Calculated properties

Au₂CuNi in P4/mmm, no. 123 by DFT (r2SCAN) → V/N 14 Å³ per atom
Br₉K₂Ta₃ in C2/m, no. 12 by r²SCAN+rVV10 → V/N 29 Å³ per atom
Ag₂Ba₃ in I4/mmm, no. 139 by DFT (r2SCAN) → V/N 40 Å³ per atom
NiScSi in Pnma, no. 62 by DFT (r2SCAN) → V/N 15 Å³ per atom [experiment: volume = 14.81 Å³/atom (diffraction)]
Ca₂N₆Si₃Zn in P1, no. 1 by DFT (PBE) → V/N 12 Å³ per atom
InPd₃ in P6₃/mmc, no. 194 by DFT (r2SCAN) → V/N 16 Å³ per atom
Te₂Y in P4/nmm, no. 129 by DFT (r2SCAN) → V/N 29 Å³ per atom
GaO₆TeY in P312, no. 149 by hybrid DFT (HSE06) → V/N 12 Å³ per atom